Computed values

At the PET-MAD-S 1.6 (machine-learned potential) level, B2 CoGa (No. 221) (+0.8% uniaxial deformation along [111]) (remark: without LO-TO splitting) shows a highest-frequency Γ mode without LO–TO splitting of 246 1/cm.

At the PET-OMAD-S (machine-learned potential) level, Mg6P3As (R-3m) (remark: without LO-TO splitting) shows a highest-frequency Γ mode without LO–TO splitting of 375 1/cm.

At the PBEsol level, CsCaBr3 (cesium calcium bromide) (No. 194) (remark: without LO-TO splitting) shows a highest-frequency Γ mode without LO–TO splitting of 281 1/cm.

At the GFN1-xTB (tight binding) level, brookite (titanium dioxide) ((100)-plane biaxial strain: +1.5%) (remark: without LO-TO splitting) shows a highest-frequency Γ mode without LO–TO splitting of 716 1/cm. Measurements on unstrained TiO2 (P42/mnm) find a highest zone-centre phonon of 828 cm⁻¹ (300 K, polarised Raman).

According to PBE, NbMo2 (No. 139) (remark: without LO-TO splitting) has a highest-frequency Γ mode without LO–TO splitting of 255 1/cm.

At the r2SCAN level, K3TaO8 (No. 121) ((001)-plane biaxial strain: +1.5%, cell clamped out of plane) (remark: without LO-TO splitting) shows a highest-frequency Γ mode without LO–TO splitting of 899 1/cm. Experimentally, unstrained K3TaO8 (I-42m) has a highest zone-centre phonon of 833 cm⁻¹ (powder, room-temperature Raman).

At the GFN1-xTB (tight binding) level, Ga3AlAs4 (No. 25) ((100)-plane biaxial strain: +1%) (remark: without LO-TO splitting) shows a highest-frequency Γ mode without LO–TO splitting of 320 1/cm.

According to PBE+D3(BJ), Al4TeSe2S (No. 156) (+2.25% shear deformation between [1-100] and [0001]) (remark: without LO-TO splitting) has a highest-frequency Γ mode without LO–TO splitting of 462 1/cm.

At the PET-OMAD-S (machine-learned potential) level, Cd4NSbBr2 (No. 119) (remark: without LO-TO splitting) shows a highest-frequency Γ mode without LO–TO splitting of 552 1/cm.

At the PBE level, GaAlN2 (No. 156) ((11-20)-plane biaxial strain: -2.4%, cell clamped out of plane) (remark: without LO-TO splitting) shows a highest-frequency Γ mode without LO–TO splitting of 795 1/cm.

According to PBEsol, HgZn3S4 (No. 115) (remark: without LO-TO splitting) has a highest-frequency Γ mode without LO–TO splitting of 320 1/cm.

According to r2SCAN, AlBN2 (No. 160) ((0001)-plane biaxial strain: +1%) (remark: without LO-TO splitting) has a highest-frequency Γ mode without LO–TO splitting of 1023 1/cm.

According to SevenNet-0 (machine-learned potential), NbAsP (Cm) (remark: without LO-TO splitting) has a highest-frequency Γ mode without LO–TO splitting of 364 1/cm.

At the PBEsol level, rock-salt NaBr (Fm-3m) (remark: without LO-TO splitting) shows a highest-frequency Γ mode without LO–TO splitting of 138 1/cm. As measured, NaBr (Fm-3m) has a highest zone-centre phonon of 135 cm⁻¹ (film, far-infrared transmission).

According to SevenNet-l3i5+D3(BJ) (machine-learned potential), WMoS2Se2 (No. 6) ((001)-plane biaxial strain: -1.5%) (remark: without LO-TO splitting) has a highest-frequency Γ mode without LO–TO splitting of 416 1/cm.

According to PET-OMAD-S (machine-learned potential), Hf3Si3N8 (No. 159) (remark: without LO-TO splitting) has a highest-frequency Γ mode without LO–TO splitting of 944 1/cm.